Simulation summary

## ordered W0.75Mo0.25Te2 (#187)
WC results
calculated band gap: 0.75 eV

## Cs3Bi2Br9 (P-3m1)
HSE06@PBE results
calculated band gap: 3.11 eV
expt.: optical gap = 2.58 eV (layered vacancy-ordered triple perovskite, powder, 300 K, diffuse reflectance)

## 2H delafossite AlCuO2, 3 GPa
HSE results
calculated band gap: 3.35 eV

## Ti2Ni2GeSi3 (#6)
GGA-PBE results
calculated band gap: 0.00 eV

## cinnabar mercuric telluride, (0001)-plane biaxial strain: +2.25%
GW (G₀W₀@PBE) results
calculated band gap: 0.69 eV
expt.: unstrained HgTe (zincblende, F-43m): band gap = 0.0 eV (298 K, zero-gap, direct)

## 27R-SiC (R3m), +0.75% uniaxial strain along [1-100]
GFN1-xTB (tight binding) results
calculated band gap: 2.32 eV
expt.: unstrained SiC (6H, P63mc): band gap = 2.9 eV (298 K)

## LuAuGe (#186), constrained to the ScAuGe lattice
GGA-PBE results
calculated band gap: 0.00 eV

## PbSnO2 (#99)
mBJ results
calculated band gap: 1.07 eV

## PbGeI6 (#149)
PBE+D3(BJ) results
calculated band gap: 0.00 eV

## t-zirconium oxide, (001)-plane biaxial strain: +1.5%
PBE0@PBE results
calculated band gap: 6.48 eV
expt.: unstrained ZrO2 (tetragonal, P42/nmc): band gap = 5.8 eV

## Ga4Al2P5As (#8), (001)-plane biaxial strain: +2%
GW (G₀W₀@PBE) results
calculated band gap: 1.83 eV

## ScTaSiGe (Pmc21)
GGA-PBEsol results
calculated band gap: 0.00 eV